- gamma''-NbNi₃ [I4/mmm], +1.5% equibiaxial strain in (001): PET-MAD-S 1.6 (machine-learned potential) energy relative to the unstrained structure 5.384 meV per atom, direction-averaged in-plane stress σip (positive for tension) 4.649 GPa
- TaMnIrNi [Pmmm]: r2SCAN magnetization M 0.7 μB per atom
- C₁₀H₆Se₂ [P1̄], +1% equibiaxial strain in (001): rVV10 atomic volume 12 Å3/atom; vs experiment: unstrained C10H6Se2 (P-1): volume = 12.25 Å³/atom (298 K, diffraction)
- calcium fluoride [P4₂/mnm]: DD-RSH-CAM calculated minimum direct band gap 13.49 eV; vs experiment: CaF2 (Fm-3m): smallest direct gap = 12.1 eV (far-UV reflectance)
- B1 scandium nitride: r2SCAN calculated band gap Eg 0.3 eV; vs experiment: band gap = 1.2 eV (rock salt, ARPES)
- SrLa₂TiO₆ [R3̄]: PBEsol second-order elastic constant C13 40.94 GPa, second-order elastic constant C33 168.3 GPa, second-order elastic constant C44 35.29 GPa, Poisson's ratio from the Hill-averaged bulk and shear moduli 0.301, longitudinal acoustic velocity (polycrystalline average) 5.369 km s⁻¹, S-wave velocity of the polycrystalline material 2.864 km s⁻¹
- Pd6In [R-3]: HISS calculated band gap Eg 0.0 eV
- Ti₂Co [I4/mmm]: HSE03 calculated band gap Eg 0.0 eV; vs experiment: Ti2Co (Fd-3m): band gap = 0 eV (a metal, no gap)
- K2CuAuI6 [I4/mmm]: PET-MAD-S 1.6 (machine-learned potential) (remark: without LO-TO splitting) top zone-centre optical mode 267 cm^-1
- Ir₃Ni₄ [Imm2]: HSE06 density of electronic states g(E) within roughly 0.2 eV on either side of the Fermi level 0.464 states/eV per atom, spin polarization around the Fermi energy -8.50 %, maximum local spin moment 1.135 μB
- Hf₆Sb₂As [P6̄2m]: PBEsol atomic volume 20 Å3/atom
- IrPtGe₂Si₂ [R3̄m]: HSE06 calculated band gap Eg 0.0 eV
- cuprous chromite [P6₃/mmc], parallel (FM) spin order: PBEsol maximum local spin moment 2.817 μB; vs experiment: CuCrO2 (R-3m): ordered moment = 2.8 μB (for Cr, give or take 0.2, the largest moment of an elliptical helix, at 5 K, by neutron diffraction, on a single crystal)
- GaSiGe2C3N [Pm]: r2SCAN electron effective mass m* 0.36 m_0
- Cr₂MoVN₄ [P6̄m2], -0.75% equibiaxial strain in (0001): r2SCAN atomic volume 9 Å3/atom
- Au4Ga3Bi3 [P3m1], -1% biaxial strain in the (0001) plane: r2SCAN out-of-plane strain normal to (0001) 1.337 %